Crystal  Symmetry  System  Theory  Remark  Result  experimental value
Mg2SSe  R-3m  -3% biaxial strain in the (0001) plane  r²SCAN  -  lattice constant a 3.655 Å; lattice constant c 18.75 Å; density 3.666 g/cm³; mean distance to the nearest neighbour 2.608 Å; shortest distance from S to its first shell of neighbours 2.590 Å; longest distance from S to its first shell of neighbours 2.590 Å  -
CsMgBr3  P63/mmc  -  PET-OMAD-S+D3(BJ) (machine-learned potential)  -  mean lattice thermal conductivity at 300 K 0.880 W/(m K); lattice thermal conductivity across the c axis at 300 K 0.449 W/(m K); lattice thermal conductivity along the c axis at 300 K 1.743 W/(m K); mean lattice thermal conductivity at 300 K with a single isotope of each element 0.891 W/(m K)  -
Cs2PuCl6  P-3m1  +1.6% biaxial strain in the (11-20) plane  GGA-PBEsol  without LO-TO splitting  highest zone-center phonon 288 cm⁻¹  -
Mg4SnSe2Te3  R3m  -  GGA-PBEsol  -  volume 24.7 Å³ per atom  -
SrAuPdSi2  I-4m2  -  HSE  -  elastic constant C33 169.6 GPa; elastic constant C44 56.54 GPa; Poisson's ratio (Hill average) 0.296; longitudinal speed of sound in a polycrystal 4.574 km/s; transverse speed of sound in a polycrystal 2.464 km/s; elastic Debye temperature 306.4 K  -
Mg3Zr2  R-3m  +1% biaxial strain in the (0001) plane  OFR2  -  density of states within about 0.2 eV of the Fermi level 0.700 states/eV per atom; energy relative to the unstrained cell 1.452 meV/atom; mean in-plane stress, positive in tension 1.222 GPa  -
CdPb3S4  Pm-3m  -  BLYP  -  density of states within about 0.4 eV of the Fermi level 0.168 states/eV per atom; shear modulus (Hill average) 27.13 GPa; Young's modulus (Hill average) 68.41 GPa; Poisson's ratio (Hill average) 0.261; longitudinal speed of sound in a polycrystal 3.571 km/s; transverse speed of sound in a polycrystal 2.032 km/s  -
Ba2In2O5  Ima2  -1.2% uniaxial strain along [100]  B3LYP  -  calculated smallest direct gap 2.588 eV  Ba2In2O5 (Ima2): optical gap 2.94 eV (at an unstated temperature, by diffuse reflectance spectroscopy, on a polycrystal)
Cu3Ge  I4/mmm  -  GGA-PBEsol  -  volume 12.2 Å³ per atom  -
La2RuCuC  P4/mmm  -  N12  -  formation energy -0.14 eV per atom  -
LiFeF4  Cmmm  -0.8% uniaxial strain along [100]  PBEsol+DMFT  -  largest lasting moment of a d shell in the paramagnet 4.807 μB; largest instantaneous moment of a d shell 4.825 μB  -
Bi2Br4ICl  Cm  -  MACE-MPA-0+D3(BJ) (machine-learned potential)  -  formation energy -1.05 eV per atom  -
Mg2Zn3S4Te  R3m  +1.5% biaxial strain in the (0001) plane, other dimensions held  mBEEF  -  calculated band gap 0.97 eV  -
In3Ga2AsSb4  R3m  -0.75% uniaxial strain along [0001]  HSE  -  calculated band gap 0.16 eV  -
ordered Rb0.75Li0.25I2  Cm  -  HSE  doubtful  hole mass (harmonic mean over directions) 0.496 m_e  -
CaPd2As2P2  Immm  -  HSE  -  volume 20.7 Å³ per atom  -
Ir5Al4Ge  P4/mmm  -  r²SCAN  -  volume 13.7 Å³ per atom  -
La3Ga2  I4/mmm  +3% biaxial strain in the (001) plane  HSEsol  -  density of states within about 0.2 eV of the Fermi level 1.063 states/eV per atom; mean in-plane stress, positive in tension 1.146 GPa  -
TaVC  Cm  -  HISS  -  volume 12.1 Å³ per atom  -
Heusler-type Mn3Si  -  -  MN15-L  -  magnetic moment 2.18 μB per atom  -
YCuOSe  P4/nmm  -  LDA+U  -  hole mass (harmonic mean over directions) 0.498 m_e  -
CGe2Si5  I-42m  +2.25% shear strain between [110] and [001]  evGW0@r²SCAN  -  calculated smallest direct gap 0.874 eV  -
15R-SiC  -  +1.6% biaxial strain in the (11-20) plane, other dimensions held  GGA-PBEsol  without LO-TO splitting  highest zone-center phonon 887 cm⁻¹  unstrained SiC (15R, R3m): highest zone-centre phonon 965 cm⁻¹ (Raman)
InTaO4  Cmmm  -  HLE17  -  calculated band gap 2.69 eV  -
VNbMo6  P4/mmm  -  rev-vdW-DF2  -  volume 15.5 Å³ per atom  -
In3B2AsSb4  R3m  -  SG4  -  volume 26.0 Å³ per atom  -
delafossite AgAlO2  R-3m  -  DFT-LDA  -  volume 10.6 Å³ per atom  AgAlO2 (P63/mmc): volume 11.09 Å³/atom (diffraction)
HfPt2S4Se2  P-3m1  on the lattice of HfSn2S4Se2  rVV10  -  calculated band gap 0.82 eV  -
NbCu3  I4/mmm  -  r²SCAN  -  formation energy 0.09 eV per atom  -
Sc4As3Se  Cmmm  on the lattice of Sc4Sb3Se  HSE  -  lowest optical phonon at the zone centre (negative if imaginary) 97.95 cm⁻¹  -
TiMnTe4  P-3m1  at 1.5 GPa  DFT-LDA  -  magnetic moment 0.43 μB per atom  -
TiAuIn  F-43m  on the lattice of HfAuIn  GGA-PBEsol  -  calculated smallest direct gap 0.686 eV  -